Task: estimate the PBEsol+DMFT result for BaLaNi₂P₂ (space group P3̄m1).
Answer: largest lasting moment of a d shell in the paramagnet 0.077 μB, largest instantaneous moment of a d shell 0.976 μB and mass enhancement of the quasiparticles 1.273

Task: estimate the M08-HX result for Sr₂AuO₂Br (space group R3̄m) (in the unit cell of Sr₂AgO₂Br).
Answer: computed band gap 6.40 eV

Task: estimate the MACE-MPA-0 (machine-learned potential) result for Ca₂CdO₃ (space group P3̄m1).
Answer: volume 13.9 Å³ per atom

Q: What does optB88-vdW give for CsRbTl₂Hg₂S₄ (space group P2)?
A: The electron effective mass is 0.41 electron masses.

Q: What does HISS give for L10 MnAl (-1% [100] uniaxial strain) (remark: doubtful; without LO-TO splitting)?
A: The highest zone-center phonon is 272 cm⁻¹.

Task: estimate the DFT (r2SCAN) result for AlIn₃S₄Se₂ (space group Cm).
Answer: formation energy -0.83 eV per atom

Task: estimate the hybrid DFT (HSE06) result for Al₂In₂PAsSb₂ (space group Cm).
Answer: hole mass (harmonic mean over directions) 0.160 m_e and energy of mixing from In4PAsSb2 and Al4PAsSb2 in the Cm structure 11.91 meV/atom

Q: What does r2SCAN+D3(BJ)-ATM give for Ba4SnGe3O12 (space group P1)?
A: The mean electronic relative permittivity is 3.169 and the long-wavelength refractive index (mean over directions) is 1.780.

Task: estimate the DFT (r2SCAN) result for Sr2ScNbO6 (space group C2/m) (+1.2% shear strain between [001] and [010]).
Answer: computed band gap 3.49 eV

Q: What does DFT (PBEsol) give for YCuSnS₃ (space group P2₁/m)?
A: The static dielectric constant is 32.3.

Q: What does DFT-LDA give for GeI₂ (space group P3m1) (remark: without LO-TO splitting)?
A: The highest zone-center phonon is 196 cm⁻¹.

Q: What does hybrid DFT (HSE06) give for Be2AsN3 (space group Cmc21)?
A: The computed smallest direct gap is 5.380 eV.

Task: estimate the hybrid DFT (HSE06) result for HgMg₃Te₄ (space group Amm2).
Answer: computed band gap 1.70 eV

Q: What does PET-MAD-S 1.6 (machine-learned potential) give for MgZnSSe (space group Pmm2) (at 0.5 GPa)?
A: The mean lattice thermal conductivity at 300 K is 17.78 W/(m K) and the mean lattice thermal conductivity at 300 K with a single isotope of each element is 18.96 W/(m K).

Task: estimate the DFT (PBEsol) result for AlIn₃O₄F₄ (space group P3m1).
Answer: bulk modulus 118 GPa

Task: estimate the PET-MAD-S 1.6 (machine-learned potential) result for ScNaSSe (space group R3m).
Answer: volume 24.0 Å³ per atom

Task: estimate the MS1 result for W2Cr3Fe (space group Amm2).
Answer: density of states within about 0.2 eV of the Fermi level 0.736 states/eV per atom, spin polarisation near the Fermi level 19.30 % and largest spin moment on one atom 1.788 μB

Task: estimate the DFT (r2SCAN) result for cubic KTaO₃ (+2.4% [001]/[110] shear strain).
Answer: mean distance to the nearest neighbour 2.156 Å, shortest distance from O to its first shell of neighbours 1.995 Å and longest distance from O to its first shell of neighbours 1.995 Å

Q: What does DFT (PBEsol) give for Ta₄WTi (space group P4/mmm)?
A: The phonon-limited resistivity at 300 K is 36.9 μΩ cm.

Q: What does DFT-LDA give for RbYS₂ (space group P6₃/mmc)?
A: The volume is 25.4 Å³ per atom.
When RbYS2 (R-3m) is measured, the volume is 26.95 Å³/atom (302 K, diffraction).

Task: estimate the hybrid DFT (HSE06) result for V₄InAlC₂ (space group P6̄m2).
Answer: computed band gap 0.00 eV

Task: estimate the DFT (PBEsol) result for BaAgP (space group P-6m2).
Answer: volume 25.1 Å³ per atom
In the lab, BaAgP (P63/mmc) shows a volume of 25.76 Å³/atom (diffraction).

Q: What does hybrid DFT (HSE06) give for LaLuPt₂ (space group Amm2) (remark: without LO-TO splitting)?
A: The highest zone-center phonon is 135 cm⁻¹.

Task: estimate the PET-OMAD-S (machine-learned potential) result for MgCdZn₂TeS₃ (space group Cm).
Answer: shear modulus (Hill average) 21.71 GPa, Young's modulus (Hill average) 57.94 GPa, highest zone-centre vibration of the computed cell 328.1 cm⁻¹, energy of mixing from MgCdZn2S4 and MgCdZn2Te4 in the P-42m structure 39.55 meV/atom, Poisson's ratio (Hill average) 0.335 and longitudinal speed of sound in a polycrystal 4.482 km/s

Q: What does MN12-L give for MgGeAsP (space group I2₁2₁2₁)?
A: The electron effective mass is 0.41 electron masses.

Task: estimate the r2SCAN+SOC result for HfZrLi2 (space group P4mm) (on the lattice of HfZrAg2).
Answer: density of states within about 0.2 eV of the Fermi level 0.682 states/eV per atom and mean Fermi velocity 3.758 10⁵ m/s

Task: estimate the DFT (r2SCAN) result for Ti₆PdIn (space group Pm3̄).
Answer: volume 16.9 Å³ per atom

Task: estimate the r2SCAN+D3(BJ)-ATM result for LiAgS (space group Cmme).
Answer: static dielectric constant 8.5

Task: estimate the DFT-LDA result for Ag₃TaTe₄ (space group P4̄3m) (remark: doubtful: it includes the strain energy of another functional's geometry).
Answer: formation energy -0.09 eV per atom

Task: estimate the PET-OMat-S (machine-learned potential) result for FeAu (space group P4/nmm).
Answer: lowest optical phonon at the zone centre (negative if imaginary) 77.22 cm⁻¹

Task: estimate the hybrid DFT (HSE06) result for Ba₄MgZn₃Al₂ (space group Cm).
Answer: volume 31.9 Å³ per atom

Q: What does hybrid DFT (HSE06) give for CuBiS2 (space group Pnma) (at 1.5 GPa)?
A: The computed band gap is 1.31 eV.
In experiments on CuBiS2 (Pnma) at ambient pressure, the band gap is 1.65 eV (approximate value).